First-principles data

Crystal & Symmetry & System & Theory & Remark & Result & measured \\
\hline
rock-salt zirconium nitride & - & - & rev-vdW-DF2 & - & mean atomic volume 12.0 Å³/atom & volume 11.99 Å³/atom (diffraction) \\
MnGeP2 & I-42d & - & HSE06 & in its own antiferromagnetic order & magnetic moment 0.00 μB/atom & - \\
EuRu$_4$Sb$_{12}$ & Im$\bar{3}$ & - & HSE06 & - & ΔE$_f$ -0.44 eV per atom & - \\
vacancy-ordered double perovskite cesium tellurium iodide & - & - & PBE+D3 & - & computed band-gap energy 1.19 eV & optical gap 1.59 eV (UV-vis reflectance) \\
rubidium chlorate & R3m & - & vdW-DF3-opt2 & - & computed band-gap energy 4.99 eV & - \\
Ni2MnGa & Fm-3m & - & revPBE & - & spin contribution to the Ni magnetic moment 0.39 μ_B; spin contribution to the Mn magnetic moment 3.40 μ_B & ordered moment 0.24 μB (L2_1, for Ni, extrapolated to 0 K by fit, polarised neutron scattering), ordered moment 3.84 μB (L2_1 austenite, for Mn, neutron diffraction) \\
chalcopyrite cadmium germanium phosphide & - & - & vdW-DF3-opt2 & - & computed minimum direct energy gap 0.65 eV & band gap 1.8 eV \\
NaGe3P3 & Pmc21 & on the r2SCAN structure & G0W0@r2SCAN & - & computed band-gap energy 2.05 eV & optical gap 2.06 eV (at an unstated temperature, by diffuse reflectance) \\
Ba₂CuTeO₆ & C2/m & - & rVV10 & - & mean atomic volume 14.9 Å³/atom & Ba2CuTeO6 (I4/m): volume 13.50 Å³/atom (diffraction) \\
rock-salt calcium sulfide & Fm$\bar{3}$m & - & PBE+D3 & of the electrons alone, at long wavelengths & optical refractive index 2.25; birefringence 0.000 & - \\
SiP2O7 & Pa-3 & - & r2SCANh & - & ΔE$_f$ -2.50 eV per atom & - \\
zircon terbium vanadate & - & - & HSE06 & - & elastic stiffness constant C$_{33}$ 330 GPa; elastic stiffness constant C$_{44}$ 49.5 GPa; elastic stiffness constant C$_{66}$ 17.8 GPa & C66 13.1 GPa \\
Bi$_2$Ge$_3$O$_9$ & P6$_3$/m & - & LAK & - & bulk elastic modulus 50 GPa & - \\
cubic perovskite strontium germanate & - & - & HSEsol & - & cell length a 3.764 Å & - \\
body-centered cubic molybdenum & - & - & vdW-DF2 & - & cell length a 3.227 Å & a = 3.147 Å (body-centred cubic) \\
Rb$_3$Sb$_2$Br$_9$ & P$\bar{3}$m1 & r2SCAN+rVV10 optimized structure & CAM-B3LYP & - & computed band-gap energy 4.72 eV & optical gap 2.48 eV (at an unstated temperature) \\